- CdMg3Se4 in Pmm2, #25: r2SCAN (remark: without LO-TO splitting) highest Γ-point phonon frequency 310 cm-1
- Pb4SiGe3 in P3m1, #156: PET-OMAD-S (machine-learned potential) (remark: without LO-TO splitting) highest Γ-point phonon frequency 321 cm-1
- YCoAl5 in P4/mmm, #123, under uniaxial strain of +3% in the [100] direction, other dimensions fixed: PBEsol (remark: without LO-TO splitting) highest Γ-point phonon frequency 384 cm-1
- CuInGeO4 in I-4, #82: PBEsol (remark: without LO-TO splitting) highest Γ-point phonon frequency 695 cm-1
- Na2HgSiS2Se2 in Fmm2, #42: PBEsol (remark: without LO-TO splitting) highest Γ-point phonon frequency 489 cm-1
- Cs2KCo3Se6 in C2/m, #12, -2.4% (100) biaxial strain: MACE-MPA-0 (machine-learned potential) (remark: without LO-TO splitting) highest Γ-point phonon frequency 247 cm-1
- Sc2S3 in Immm: LDA (remark: without LO-TO splitting) highest Γ-point phonon frequency 337 cm-1
- Sc2In3GaN6 in C2/m, #12: PBEsol (remark: without LO-TO splitting) highest Γ-point phonon frequency 601 cm-1
- KHO in Cmc2_1, #36: PBEsol (remark: without LO-TO splitting) highest Γ-point phonon frequency 3279 cm-1
- HfTi2NbN4 in P3m1, #156: MACE-MPA-0 (machine-learned potential) (remark: without LO-TO splitting) highest Γ-point phonon frequency 636 cm-1
- PdZn2 in P-3m1: HSE06 (remark: without LO-TO splitting) highest Γ-point phonon frequency 196 cm-1
- Ta2TiNb3 in R-3m, #166, cell parameters taken from Ta2Nb3V: PET-OMat-S (machine-learned potential) (remark: without LO-TO splitting) highest Γ-point phonon frequency 387 cm-1
- CuAg2SnTe4 in I-42m, #121: PBEsol (remark: without LO-TO splitting) highest Γ-point phonon frequency 186 cm-1
- Pt5GaP in P4/mmm, -4.5% uniaxial strain along [110]: PBEsol (remark: without LO-TO splitting) highest Γ-point phonon frequency 380 cm-1
- antiperovskite Ca3AuN, -1.2% strain applied along the [001] axis: HSE06 (remark: without LO-TO splitting) highest Γ-point phonon frequency 354 cm-1
- Mn2FeAl3 in P4/mmm, #123, shear strain of +2.25% between the [001] and [110] directions: r2SCAN (remark: without LO-TO splitting) highest Γ-point phonon frequency 355 cm-1
- NbRuFe4 in F-43m: r2SCAN (remark: without LO-TO splitting) highest Γ-point phonon frequency 436 cm-1
- rutile IrO2, shear strain of +2.25% between the [100] and [001] directions: r2SCAN (remark: without LO-TO splitting) highest Γ-point phonon frequency 755 cm-1; vs experiment: unstrained IrO2 (rutile, P42/mnm): highest zone-centre phonon = 752 cm⁻¹ (A1g, highest of Raman-active modes only, Raman scattering)
- Y2CrN in R-3m, #166, -1.5% (0001) biaxial strain: PBEsol (remark: without LO-TO splitting) highest Γ-point phonon frequency 388 cm-1
- Hf3ZrTi2Au3Cu3 in Cmm2, #35: PBEsol (remark: without LO-TO splitting) highest Γ-point phonon frequency 254 cm-1
- AlB2-type YB2: PBEsol (remark: without LO-TO splitting) highest Γ-point phonon frequency 627 cm-1
- HfTiAg in P4/nmm, #129: PBEsol (remark: without LO-TO splitting) highest Γ-point phonon frequency 281 cm-1
- Sr3ZnAl3Si2 in P-62m: MACE-MPA-0 (machine-learned potential) (remark: without LO-TO splitting) highest Γ-point phonon frequency 237 cm-1
- delafossite AgAlO2 in R-3m, #166, 3 GPa: r2SCAN (remark: without LO-TO splitting) highest Γ-point phonon frequency 727 cm-1; vs experiment: AgAlO2 (3-layer polytype, R-3m) at ambient pressure: highest zone-centre phonon = 711 cm⁻¹ (powder, Raman)